{"compound": "cadmium tin arsenide", "space_group": "P-4m2", "method": "PBEsol", "bulk elastic modulus [GPa]": 55}
{"compound": "L12 FePd3", "space_group": "Pm-3m", "system": "+2.4% biaxial strain in the (110) plane", "method": "PBEsol", "electronic DOS in a window of about ±0.2 eV centered on the Fermi energy [states/eV per atom]": 0.935, "average Fermi velocity [10⁵ m/s]": 2.904, "spin polarisation of the electronic states near the Fermi level [%]": -47.38, "largest local spin magnetic moment μ_spin [Bohr magnetons]": 3.273, "E_strain [meV per atom]": 16.75, "⟨σ_∥⟩ (tension positive) [GPa]": 7.836, "measured": "unstrained FePd3 (Cu3Au type, Pm-3m): ordered moment = 2.7 μB (for Fe)"}
{"compound": "TiNi martensite", "system": "biaxial ε_∥ = -1.5%, (010) plane", "method": "PBE", "a-axis length [angstrom]": 2.883, "b [angstrom]": 4.086, "lattice parameter c [angstrom]": 4.849, "calculated density [g/cm3]": 6.483, "mean NN distance [angstrom]": 2.515, "shortest Ni–neighbor distance in the first coordination shell [angstrom]": 2.515, "measured": "TiNi (P21/m): a = 2.898, b = 4.108, c = 4.646 Å (on the paper's own axes); unstrained TiNi (martensite, P21/m): density = 6.45 g/cm³"}
{"compound": "Co2NCl", "space_group": "P-4m2", "method": "PET-OMat-S (machine-learned potential)", "lowest optical-branch frequency at the BZ center (negative for an imaginary mode) [cm⁻¹]": 115.4}
{"compound": "Cd2Li", "space_group": "P6/mmm", "method": "PBEsol", "lowest optical-branch frequency at the BZ center (negative for an imaginary mode) [cm⁻¹]": -33.50}
{"compound": "sodium lanthanum titanate", "space_group": "P4/mmm", "system": "+1.12% shear, axes [110] and [001]", "method": "MACE-MPA-0 (machine-learned potential)", "E_strain [meV per atom]": 0.405, "stress in shear [GPa]": 0.968}
{"compound": "RuAsP", "space_group": "Pmn21", "method": "r2SCAN", "conduction-band effective mass [mₑ]": 0.74}
{"compound": "scandium oxide", "space_group": "R-3c", "method": "MS2", "average volume per atom [Å3/atom]": 11.8, "measured": "Sc2O3 (Ia-3): volume = 11.80 Å³/atom (diffraction)"}
{"compound": "Mn5Si3-type pentatantalum trisilicide", "system": "biaxial ε_∥ = -1%, (0001) plane", "method": "PET-OMAD-S (machine-learned potential)", "E_strain [meV per atom]": 4.522, "⟨σ_∥⟩ (tension positive) [GPa]": -4.649}
{"compound": "molybdenum ditelluride", "system": "isolated sheet, +3.6% in-plane biaxial strain", "method": "PBE", "E_strain [meV per atom]": 27.75, "mean normal membrane stress (tension positive) [N/m]": 3.208}
{"compound": "InAg", "space_group": "P-6m2", "system": "+0.75% uniaxial deformation along [11-20]", "method": "RPBE", "electronic DOS in a window of about ±0.2 eV centered on the Fermi energy [states/eV per atom]": 0.314, "average Fermi velocity [10⁵ m/s]": 11.16, "E_strain [meV per atom]": 0.187, "uniaxial stress (+ tensile, − compressive) [GPa]": 0.305}
{"compound": "InCe3", "space_group": "Pm-3m", "method": "PET-OMat-S (machine-learned potential)", "average volume per atom [Å3/atom]": 28.3}